Calculations on Sc3AlN4 in I4/mmm with PBEsol yield a unit-cell parameter a of 4.404 Å, a c-axis lattice parameter of 8.695 Å, a theoretical density of 4.291 g/cm³, an average nearest-neighbor distance of 2.146 Å, a minimum distance from N to its nearest neighbors of 2.091 Å and a maximum distance from N to its first-shell neighbors of 2.256 Å. With SevenNet-l3i5 (machine-learned potential), we obtain for Ti₂RuAl in P4/mmm, No. 123 a bulk modulus B of 156 GPa. With PET-OMAD-S (machine-learned potential), we obtain for Rh₃Ni in P-6m2, No. 187 (remark: without LO-TO splitting) a highest optical phonon frequency at Γ of 269 cm-1. With PBEsol, we obtain for white tin (Sn) (under biaxial strain of +2.4% in the (001) plane, other dimensions fixed) an average nearest-neighbor distance of 3.083 Å, a minimum distance from Sn to its nearest neighbors of 3.083 Å and a maximum distance from Sn to its first-shell neighbors of 3.176 Å. With MACE-MPA-0 (machine-learned potential), we obtain for B2 MgLa in Pm-3m a bulk modulus B of 38 GPa. Calculations on fcc Cu with rVV10 yield a volume per atom of 12.2 Å^3/atom. In experiments on Cu (Fm-3m), the volume is 11.58 Å³/atom (diffraction). With PET-OMAD-S (machine-learned potential), we obtain for MgGeSe₃ in R-3, No. 148 a G_Hill of 21.99 GPa, a Hill Young's modulus EH of 58.89 GPa, an elastic tensor component C11 of 103.3 GPa, an elastic tensor component C12 of 50.15 GPa, an elastic tensor component C13 of 40.50 GPa and an elastic tensor component C33 of 84.41 GPa. Calculations on NaCl-type CaSe (+1% biaxial strain parallel to (001)) with HSE06@PBE yield a calculated minimum vertical band gap of 4.115 eV. When unstrained CaSe (NaCl type, Fm-3m) is measured, the smallest direct gap is 4.9 eV (single crystal, 2 K, direct gap at X point). With GW (G0W0@PBE), we obtain for cubic diamond (C) (under 5 GPa) a calculated minimum vertical band gap of 7.415 eV. In the lab, C (diamond, Fd-3m) at ambient pressure shows a smallest direct gap of 7.12 eV (natural diamond, onset of direct absorption, optical absorption). With PET-OMAD-S (machine-learned potential), we obtain for delafossite YCuO₂ in R-3m, No. 166 (remark: without LO-TO splitting) a highest optical phonon frequency at Γ of 670 cm-1. Calculations on B₂PSb in P-4m2, No. 115 with PBEsol0 yield a calculated bandgap of 1.94 eV. Calculations on Heusler LiPd₂Ge with PBEsol yield a volume per atom of 13.4 Å^3/atom. With GLLB-SC, we obtain for cubic BaF₂ a calculated bandgap of 12.67 eV. When it is measured, the band gap is 10.5 eV. Calculations on AlBN₂ in P-4m2, No. 115 (under biaxial strain of +4.5% in the (001) plane, other dimensions fixed) with GW (G0W0@PBE) yield a calculated bandgap of 4.29 eV. With LDA, we obtain for IrCuAl2 in P4/mmm (on the lattice of NiCuAl2) a N(E) within ~0.2 eV of EF of 0.237 states/eV per atom and an average band velocity magnitude at EF of 7.805 10⁵ m/s. With LDA, we obtain for hcp Ag in P63/mmc (started as hcp) (remark: doubtful) an average band velocity magnitude at EF of 12.45 10⁵ m/s. Calculations on Ga₃AlP₄ in R3m, No. 160 with PBEsol yield a volume per atom of 20.2 Å^3/atom. Calculations on ceria (CeO₂) (under 2.5 GPa) with r2SCAN yield a volume per atom of 13.3 Å^3/atom. Experiment gives CeO2 (Fm-3m) at ambient pressure a volume of 13.18 Å³/atom (298 K, diffraction). Calculations on CuAuSn in I4/mmm, No. 139 with r²SCAN+rVV10 (remark: doubtful: it includes the strain energy of another functional's geometry) yield a ΔHf of -0.10 eV atom⁻¹. Calculations on B₂NP in P-4m2, No. 115 (+3% uniaxial strain parallel to [001]) with PBEsol yield a vt (polycrystal) of 8.108 km s⁻¹ and an elastic-constant Debye temperature TD of 1284 K. With PET-OMAD-S (machine-learned potential), we obtain for Y₂ScInN₄ in R-3m, No. 166 (remark: without LO-TO splitting) a highest optical phonon frequency at Γ of 591 cm-1. Calculations on K₄Cl₃F in Pm-3m, No. 221 with PBE (remark: doubtful: the cell and its end members may not have kept one structure) yield an energy of mixing ΔE_mix (reference states: KCl and KF, both in space group Fm-3m) of 59.45 meV/atom. Calculations on VTaN2 in Imm2 with r2SCAN (remark: doubtful) yield a N(E) within ~0.2 eV of EF of 0.066 states/eV per atom. With GW (G0W0@PBE), we obtain for cubic InP in F-43m, No. 216 (under 4 GPa) a calculated minimum vertical band gap of 1.540 eV. Experimentally, InP (F-43m) at ambient pressure has a band gap of 1.35 eV (300 K).